Q: What does DFT-r2SCAN give for Al₂BaO₄ (P6₃22, #182)?
A: The r2SCAN high-frequency relative permittivity is 2.86.

Q: What does DFT-HSE06 give for V₂O₅ (P4/nmm, #129)?
A: The average volume per atom is 14.0 A^3/atom.
In experiments on V2O5 (Pmmn), the volume is 12.91 Å³/atom (diffraction).

Q: What does DFT-r2SCAN give for the (10-10) surface of PbO (R-3)?
A: The surface energy γ is 0.19 J/m2.

Task: estimate the DFT-r2SCAN result for Ni₇Co₂ (P3̄1m, #162).
Answer: average volume per atom 10.5 A^3/atom

Q: What does DFT-HSE06 give for GeSi₂O₆ (C2/c, #15)?
A: The computed Eg^dir is 6.79 eV.

Q: What does DFT-r2SCAN give for Ce3O (P4/nmm)?
A: The largest site-resolved magnetic moment is 0.69 μ_B, the μ0M is 0.00 T and the abs((N_↑ − N_↓)/(N_↑ + N_↓)) at EF is 0.00 %.

Task: estimate the DFT-r2SCAN result for Sn₂Li₂Te₃ (R3̄m, #166).
Answer: crystallographic density Dx 5.23 g/cm3, decomposition energy ΔEd (compound minus competing phases) 40 meV per atom and crystal binding energy relative to isolated atoms 2.98 eV per atom

Task: estimate the DFT-r2SCAN result for the (02-21) surface of GeOs4Te7 (R3).
Answer: surface energy γ 0.99 J/m2

Q: What does DFT-r2SCAN give for ZnCu₂Lu₃N (Fd3̄m, #227)?
A: The bulk modulus K is 110 GPa.

Q: What does DFT-r2SCAN give for Au3Ti6N4 (P-31m)?
A: The net magnetization is 0.00 μ_B/atom.

Q: What does r²SCAN+rVV10 give for SnHg₂Au (Cmce, #64)?
A: The crystallographic density Dx is 12.54 g/cm3, the decomposition energy ΔEd (compound minus competing phases) is 108 meV per atom, the crystal binding energy relative to isolated atoms is 2.15 eV per atom and the DOS(EF) is 0.41 per eV per atom.

Task: estimate the r²SCAN+rVV10 result for Bi₂Mg₂Li₄Se (P3̄m1, #164).
Answer: average volume per atom 23.4 A^3/atom

Task: estimate the DFT-r2SCAN result for the (401̄) face of PdCu₂GeO₄ (C2/m, #12).
Answer: surface energy γ 1.02 J/m2

Task: estimate the optB86b-vdW result for In₃O₄F (P3̄, #147).
Answer: crystallographic density Dx 6.70 g/cm3 and decomposition energy ΔEd (compound minus competing phases) 45 meV per atom

Task: estimate the DFT-r2SCAN result for Ti₁₆O₃₁ (C2/m, #12) (remark: the magnetic order is undecided).
Answer: largest site-resolved magnetic moment 0.30 μ_B, μ0M 0.02 T, abs((N_↑ − N_↓)/(N_↑ + N_↓)) at EF 17 % and energy change from FM to the most stable non-FM ordering -1 meV per magnetic atom

Task: estimate the DFT-r2SCAN result for the (0001) face of ZnMgLi₆P (P3m1, #156).
Answer: surface energy γ 0.54 J/m2

Q: What does r²SCAN+U give for a neutral tin monovacancy in Sn₁₁Ni₁₀K₁₈O₄₀ (P1, #1)?
A: The change in total cell magnetization due to one vacancy is 0.00 μ_B.

Task: estimate the DFT-r2SCAN result for IrCo₃ (P2₁/m, #11).
Answer: crystallographic density Dx 12.93 g/cm3, crystal binding energy relative to isolated atoms 5.28 eV per atom and DOS(EF) 0.811 per eV per atom

Q: What does DFT-r2SCAN give for TiAlLaBaO₆ (F4̄3m, #216)?
A: The modulus of rigidity is 121 GPa and the elastic modulus (E) is 299 GPa.

Task: estimate the DFT-r2SCAN result for the (101̄2) face of Cu₅RhCa₆As₆ (P6̄2m, #189).
Answer: workfunction 3.52 eV

Q: What does DFT-r2SCAN give for AgPtRe (P4/nmm, #129) (ISPIN = 1)?
A: The crystallographic density Dx is 17.38 g/cm3, the crystal binding energy relative to isolated atoms is 5.43 eV per atom and the DOS(EF) is 0.582 per eV per atom.

Task: estimate the DFT-HSE06 result for PdCa₂CsSbO₆ (C2/c, #15).
Answer: computed band gap 3.52 eV

Q: What does r²SCAN+rVV10 give for K₁₆ZnO₂C₇N₁₄ (C2/m, #12)?
A: The energy gain upon hole self-trapping is 0.51 eV and the self-trapped hole level depth is 1.23 eV.

Q: What does DFT-r2SCAN give for Pt₂Ir₂RhRu (P2/m, #10)?
A: The modulus of rigidity is 143 GPa and the elastic modulus (E) is 373 GPa.

Task: estimate the r²SCAN+rVV10 result for the (012) face of BiTlO₃ (Pcca, #54).
Answer: surface energy γ 0.65 J/m2

Task: estimate the DFT-r2SCAN result for the (101̄2) face of TaTi₂N₃ (P6₃/mmc, #194).
Answer: surface energy γ 2.27 J/m2

Q: What does DFT-r2SCAN give for Ca₃BO₃As (P6₃/mmc, #194)?
A: The crystallographic density Dx is 3.13 g/cm3, the decomposition energy ΔEd (compound minus competing phases) is -28 meV per atom and the crystal binding energy relative to isolated atoms is 5.60 eV per atom.

Task: estimate the DD-RSH-CAM with spin-orbit coupling result for SiTeS (P21/c).
Answer: computed band gap 2.56 eV

Task: estimate the DFT-r2SCAN result for InAlP2 (P-4m2).
Answer: computed band gap 1.91 eV
Experimentally, Al0.5In0.5P (alloy, F-43m) has a smallest direct gap of 2.69 eV (film, 5 K).

Q: What does DFT-r2SCAN give for ZnTa₂TiC₂ (P6₃/mmc, #194)?
A: The computed band gap is 0.00 eV.

Task: estimate the DFT-HSE06 result for weberite-type Ca₂Sb₂O₇.
Answer: average volume per atom 12.7 A^3/atom
As measured, Ca2Sb2O7 (Fd-3m) has a volume of 12.27 Å³/atom (diffraction).

Task: estimate the DFT-HSE06 result for TlAg₂Cu₂Na₇As₄ (Cm, #8).
Answer: computed band gap 0.49 eV